Calculated properties

DFT (PBE) predicts that scandium aluminum nitride (Sc5AlN6) (space group C2/m, no. 12) has a calculated smallest direct gap of 0.453 eV.
GW (G0W0@PBE) gives cubic SrCl2 (under biaxial strain of +1% in the (001) plane) a calculated smallest direct gap of 7.881 eV. Experimentally, unstrained SrCl2 (Fm-3m) has a band gap of 7.5 eV.
HSE06+D3(BJ) predicts that berndtite (SnS2) (space group P-3m1, no. 164) has a calculated smallest direct gap of 2.671 eV. Measurements on it find a smallest direct gap of 2.88 eV (optical measurement).
HSE06@PBE gives LiSi2N3 (space group Cmc2_1, no. 36) (+3.38% [100]/[001] shear strain) a calculated smallest direct gap of 7.082 eV.
HSE06@PBE predicts that a 2D slab of Ga3Se2S (biaxially strained in plane by +1.5%) has a calculated smallest direct gap of 2.495 eV.
PBE0@PBE predicts that YLiS2O8 (space group Amm2, no. 38) has a calculated smallest direct gap of 8.181 eV.
DFT (PBE) predicts that yttrium scandium indium nitride (YSc4In3N8) (space group Pm, no. 6) has a calculated smallest direct gap of 1.221 eV.
r2SCAN+D4 predicts that Bi5SbSe4Te5 (space group Cm) has a calculated smallest direct gap of 0.317 eV.
HSE06@PBE predicts that lead zinc selenide (PbZnSe2) (space group P3m1, no. 156) (under 2 GPa pressure) has a calculated smallest direct gap of 1.912 eV.
DFT (LDA) predicts that aluminum indium nitride (Al2InN3) (space group P-3m1, no. 164) (under biaxial strain of +2% in the (0001) plane, other dimensions fixed) has a calculated smallest direct gap of 2.414 eV.
PBE0 predicts that InAlPAs (space group R3m) has a calculated smallest direct gap of 2.221 eV.
GLLB-SC gives CdIn2Se4 (space group P-42m) (+2.25% shear strain between [110] and [001]) a calculated smallest direct gap of 1.865 eV. In the lab, unstrained CdIn2Se4 (α, P-42m) shows a smallest direct gap of 1.73 eV (absorption edge).
GLLB-SC predicts that SnTi5N8 (space group R-3m) has a calculated smallest direct gap of 2.081 eV.
HSE06+D3(BJ) gives InGa3Te2Se2 (space group P3m1, no. 156) (under biaxial strain of -4.5% in the (0001) plane) (remark: doubtful: the step to a band edge, which was taken from another method's bands, may not hold here) a calculated smallest direct gap of 0.715 eV.
HSE06@PBE gives CdZnSSe (space group Pmm2, no. 25) (under biaxial strain of +1% in the (010) plane) a calculated smallest direct gap of 1.756 eV. Measurements on Cd0.5Zn0.5S0.5Se0.5 (wurtzite, P63mc) find a band gap of 2.45 eV (film, 300 K, optical transmission).
HSE06+D3(BJ) gives InGaPAs (space group P3m1, no. 156) (under 2 GPa pressure) a calculated smallest direct gap of 0.792 eV.
hybrid DFT (HSE06) predicts that rutile MgF2 (under uniaxial strain of +1.6% in the [110] direction) has a calculated smallest direct gap of 9.092 eV. Experiment gives unstrained MgF2 (P42/mnm) a band gap of 12.0 eV.
HSE06@PBE predicts that Al5P4As (space group Imm2, no. 44) has a calculated smallest direct gap of 2.119 eV.
DFT (LDA) gives yttrium gallium aluminum nitride (YGaAl2N4) (space group P-42m, no. 111) a calculated smallest direct gap of 2.551 eV.
DFT (PBE) predicts that Na2TaNbO6 (space group Amm2) has a calculated smallest direct gap of 2.572 eV.
DFT (PBE) predicts that CsFeS2 (space group Immm) (remark: doubtful: it relaxed to a cell whose proportions differ from the given one's by over 8%) has a calculated smallest direct gap of 0.962 eV.
DFT (PBE) gives wurtzite GaP (under biaxial strain of -1% in the (0001) plane) a calculated smallest direct gap of 1.451 eV. Experimentally, GaP (P63mc) has a band gap of 2.19 eV (nanostructure, film, 10 K, photoluminescence excitation).
PBE+D3(BJ) gives calcium mercury chloride (CaHgCl4) (space group P-4m2, no. 115) a calculated smallest direct gap of 1.796 eV.
HSE06@PBE gives MgZn3O4 (space group Cc) (-3% biaxial strain in the (001) plane) a calculated smallest direct gap of 3.151 eV. In experiments on Mg0.25Zn0.75O (alloy, wurtzite, P63mc), the band gap is 3.8 eV (film, 300 K, optical absorption).